{"formula": "tetragonal Cu2 Ga1 Zn3", "sg": "P4̄m2", "case": "constrained to the Cu₂GaAl₃ lattice", "xc": "vdW-DF2", "near-Fermi-level density of states (DOS, window half-width ≈ 0.2 eV) [states/eV per atom]": 0.324}
{"formula": "marcasite iron ditelluride", "sg": "Pnnm", "lab value": "volume 21.44 Å³/atom (diffraction)", "xc": "MS2", "atomic volume [Å3/atom]": 21}
{"formula": "CaPd2Ag4", "sg": "I4/mmm", "xc": "HSE06", "C33 [GPa]": 153.8, "C44 [GPa]": 22.79, "Poisson's ratio ν_H in the Hill approximation": 0.359, "longitudinal sound velocity v_l (polycrystalline) [km/s]": 3.788, "speed of sound (shear waves, polycrystal) [km/s]": 1.776, "elastic Debye temperature θ_D [K]": 223.4}
{"formula": "BaSr3Ag4In4", "sg": "Pm", "xc": "r2SCAN", "density ρ [g/cm3]": 6.278, "mean distance to the closest neighbouring atom [Å]": 3.043, "a [Å]": 8.154, "cell parameter along the b axis [Å]": 5.032, "lattice parameter c [Å]": 8.337, "lattice angle β of the conventional cell [degrees]": 93.51}
{"formula": "cubic Ca3 F8 Hg1", "sg": "Pm3̄m", "xc": "r2SCAN", "density ρ [g/cm3]": 4.759, "mean distance to the closest neighbouring atom [Å]": 2.368, "a [Å]": 5.485, "Ca–neighbour distance averaged over the 8 closest atoms [Å]": 2.365, "Hg–neighbour distance averaged over the 8 closest atoms [Å]": 2.407}
{"formula": "trigonal Hf2 N5 Ta1 W2", "sg": "P3m1", "xc": "PBEsol", "remark": "without LO-TO splitting", "highest Γ-point phonon frequency [cm-1]": 606}
{"formula": "monoclinic Br1 Cl3 Li1 Rb1 Tl2", "sg": "Pm", "xc": "r2SCAN", "⟨d_NN⟩ (Li site, 6-fold coordination) [Å]": 3.055}
{"formula": "TiTaNb2N4", "sg": "P4mm", "xc": "OFR2", "near-Fermi-level density of states (DOS, window half-width ≈ 0.2 eV) [states/eV per atom]": 0.444}
{"formula": "trigonal Ba1 La1 Ni2 Sb2", "sg": "P3̄m1", "xc": "HSE06", "bulk modulus K [GPa]": 69}
{"formula": "tetragonal Au1 Ba1 In2 Si1", "sg": "I4mm", "xc": "PET-OMat-S (machine-learned potential)", "C44 [GPa]": 33.78, "Poisson's ratio ν_H in the Hill approximation": 0.281, "longitudinal sound velocity v_l (polycrystalline) [km/s]": 3.344, "speed of sound (shear waves, polycrystal) [km/s]": 1.845, "elastic Debye temperature θ_D [K]": 206.6}
{"formula": "1T-tin diselenide", "case": "-1% strain applied along the [0001] axis", "lab value": "unstrained SnSe2 (P-3m1): volume 25.73 Å³/atom (diffraction)", "xc": "rev-vdW-DF2", "atomic volume [Å3/atom]": 26}
{"formula": "rhombohedral Al1 Fe1 Ru2", "sg": "R3̄m", "xc": "PET-OMat-S (machine-learned potential)", "elastic Debye temperature θ_D [K]": 496.3}
{"formula": "trigonal Cd3 Mg1 S3 Se1", "sg": "P3m1", "case": "under 4 GPa", "xc": "HSE06", "calculated lowest direct bandgap [eV]": 2.131}
{"formula": "tetragonal As5 B2 Ga3", "sg": "I4̄m2", "case": "constrained to the Al₃B₂As₅ lattice", "xc": "optB88-vdW", "calculated lowest direct bandgap [eV]": 0.344}
{"formula": "L12 PdCu₃", "case": "under 1.5 GPa", "xc": "PBEsol", "remark": "without LO-TO splitting", "highest Γ-point phonon frequency [cm-1]": 253}
{"formula": "In2Ga3P4Sb", "sg": "R3m", "xc": "PBE0", "calculated lowest direct bandgap [eV]": 0.990}
{"formula": "LaAg5F8", "sg": "I-4m2", "xc": "HSE06", "a [Å]": 7.665, "lattice parameter c [Å]": 7.551, "density ρ [g/cm3]": 6.215, "mean distance to the closest neighbouring atom [Å]": 2.407}
{"formula": "monoclinic Ge3 Ir2 Si1", "sg": "Pm", "xc": "PBEsol", "longitudinal sound velocity v_l (polycrystalline) [km/s]": 4.957, "speed of sound (shear waves, polycrystal) [km/s]": 2.666, "elastic Debye temperature θ_D [K]": 347.9}
{"formula": "monoclinic magnesium sesquicarbide", "sg": "C2/m", "case": "(100) plane strained biaxially by -1.5%", "xc": "HSE06", "lowest zone-center optical phonon frequency (negative if imaginary) [cm-1]": 246.7}
{"formula": "tetragonal Au3 Mg1 Mo2", "sg": "P4/mmm", "xc": "HSE06", "atomic volume [Å3/atom]": 16}
{"formula": "tetragonal Ir1 Rh1 Sn4", "sg": "P4/mmm", "xc": "HSEsol+SOC", "near-Fermi-level density of states (DOS, window half-width ≈ 0.2 eV) [states/eV per atom]": 0.313}
{"formula": "tetragonal Cs2 H4 Pb1", "sg": "I4/mmm", "xc": "vdW-DF2", "elastic Debye temperature θ_D [K]": 166.2}
{"formula": "trigonal Al2 La1 Si2 Y1", "sg": "P3̄m1", "xc": "PBEsol", "calculated bandgap energy [eV]": 0.0}
{"formula": "MnNi2Zn4", "sg": "R-3m", "xc": "r2SCAN", "density ρ [g/cm3]": 8.018, "mean distance to the closest neighbouring atom [Å]": 2.466, "a [Å]": 4.132, "lattice parameter c [Å]": 18.23, "⟨d_NN⟩ (Ni site, 14-fold coordination) [Å]": 2.713}
{"formula": "tetragonal La1 Ru2 Sb2", "sg": "I4/mmm", "xc": "r2SCAN", "near-Fermi-level density of states (DOS, window half-width ≈ 0.2 eV) [states/eV per atom]": 0.440, "free-carrier plasma energy averaged over all directions [eV]": 3.596, "in-plane Drude plasma frequency [eV]": 2.744, "Drude ħω_p (c-axis component) [eV]": 4.871, "(ρλ)_avg over directions [10⁻¹⁶ Ω m²]": 20.77, "resistivity–mean free path product in the basal plane [10⁻¹⁶ Ω m²]": 32.52}
{"formula": "SnPtS2SeTe", "sg": "Cm", "xc": "LDA", "remark": "doubtful: it includes the strain energy of another functional's geometry", "formation energy referenced to the Cm phases of Pt₂S₂SeTe and Sn₂S₂SeTe [meV per atom]": -34.18}
{"formula": "orthorhombic magnesium sulfate", "sg": "Cmcm", "lab value": "bulk modulus 64.11 GPa (neutron powder diffraction to 6.4 GPa at room temperature)", "xc": "PBEsol", "bulk modulus K [GPa]": 71}
{"formula": "orthorhombic Ba2 Cu3 Se5", "sg": "Cmmm", "xc": "PBEsol", "near-Fermi-level density of states (DOS, window half-width ≈ 0.2 eV) [states/eV per atom]": 0.343}
{"formula": "AgZn2AlSO3", "sg": "Cm", "xc": "PBEsol", "bulk modulus K [GPa]": 112}
{"formula": "triclinic As3 N4 O4 Sb1", "sg": "P1", "xc": "r2SCAN", "density ρ [g/cm3]": 4.017, "mean distance to the closest neighbouring atom [Å]": 1.753, "a [Å]": 5.073, "cell parameter along the b axis [Å]": 5.083, "lattice parameter c [Å]": 7.497, "Sb–neighbour distance averaged over the 4 closest atoms [Å]": 1.929}
{"formula": "tetragonal Ag2 Ga1 La1 S4", "sg": "I4̄", "xc": "r2SCAN", "harmonic average of the effective mass of holes over crystal directions [m₀]": 1.703}
{"formula": "monoclinic B3 In1 P4", "sg": "Cm", "xc": "PBEsol", "heat of formation [eV per atom]": -0.1}